{"formula": "Na8AgAuBr6", "sg": "Immm", "xc": "r2SCAN", "average electron effective mass [m₀]": 0.31}
{"formula": "Mg4AlGaO7", "sg": "P63/mmc", "xc": "r2SCAN", "average electron effective mass [m₀]": 0.41}
{"formula": "rhombohedral indium oxide", "case": "shear strain of +4.5% between the [1-100] and [11-20] directions", "xc": "r2SCAN", "average electron effective mass [m₀]": 0.19, "experiment": "unstrained In2O3 (cubic, Ia-3): electron mass 0.3 m_e"}
{"formula": "RbLaSe2", "sg": "R-3m", "xc": "WC", "average electron effective mass [m₀]": 0.62}
{"formula": "lead(II) oxide (PbO)", "sg": "Cmce", "case": "fixed SnO cell", "xc": "rev-vdW-DF2", "average electron effective mass [m₀]": 0.29}
{"formula": "Ba2CaB6O12", "sg": "R-3", "xc": "vdW-DF-cx", "average electron effective mass [m₀]": 0.56}
{"formula": "Ba2Bi2O5", "sg": "P21/c", "case": "+1.5% axial strain along [010] at fixed cross-section", "xc": "PBEsol", "average electron effective mass [m₀]": 0.59}
{"formula": "Bi4Sb2Se3", "sg": "P-3m1", "xc": "LDA", "average electron effective mass [m₀]": 0.07}
{"formula": "SrAg2GeS4", "sg": "Pmn21", "case": "+3% biaxial strain parallel to (100), zero out-of-plane strain", "xc": "PBEsol", "average electron effective mass [m₀]": 0.19}
{"formula": "Sn4H8N2S2", "sg": "C2/c", "xc": "rVV10", "average electron effective mass [m₀]": 0.62}
{"formula": "RbMgP", "sg": "P4/nmm", "xc": "LDA", "average electron effective mass [m₀]": 0.24}
{"formula": "wurtzite InP", "sg": "P63mc", "case": "+0.75% shear strain between [0001] and [1-100]", "xc": "vdW-DF-cx", "average electron effective mass [m₀]": 0.05, "experiment": "InP (P63mc): electron mass 0.078 m_e (nanostructure, along c, magneto-photoluminescence up to 29 T)"}
{"formula": "Al3Sc2In2N7", "sg": "I4/mmm", "case": "under biaxial strain of -1.5% in the (001) plane", "xc": "PBEsol", "average electron effective mass [m₀]": 0.24}
{"formula": "α-NiMoO4", "sg": "C2/m", "xc": "r2SCAN+rVV10", "average electron effective mass [m₀]": 2.01}
{"formula": "ordered GeS0.25Se0.25Te0.5", "sg": "C2/m", "xc": "r2SCAN", "remark": "doubtful: the gap is so narrow that the bands may be inverted", "average electron effective mass [m₀]": 0.04}
{"formula": "Na2SiMoN4", "sg": "I-4", "case": "under biaxial strain of +1.5% in the (001) plane", "xc": "HSE06", "average electron effective mass [m₀]": 1.13}
{"formula": "Sc2Al3BN6", "sg": "R3", "xc": "SOGGA", "average electron effective mass [m₀]": 2.03}
{"formula": "Al2SeS", "case": "sheet", "xc": "LDA+SOC", "average electron effective mass [m₀]": 0.48}
{"formula": "Fr2KAlCl6", "sg": "Fm-3m", "xc": "AK13", "average electron effective mass [m₀]": 1.12}
{"formula": "AlPb2NbO6", "sg": "Amm2", "xc": "AM05", "remark": "doubtful", "average electron effective mass [m₀]": 1.15}
{"formula": "Sc3Ga2Al3As8", "sg": "Cmm2", "xc": "PBEsol", "average electron effective mass [m₀]": 0.24}
{"formula": "B2PAs", "sg": "R3m", "case": "+2.4% biaxial strain in the (10-10) plane, other dimensions held", "xc": "WC", "average electron effective mass [m₀]": 0.30}
{"formula": "o-hafnium oxide", "sg": "Pca21", "case": "-2.25% uniaxial deformation along [001]", "xc": "r2SCAN", "average electron effective mass [m₀]": 1.78}
{"formula": "NaLi2Rh3S6", "sg": "R-3", "xc": "PBEsol", "average electron effective mass [m₀]": 0.38}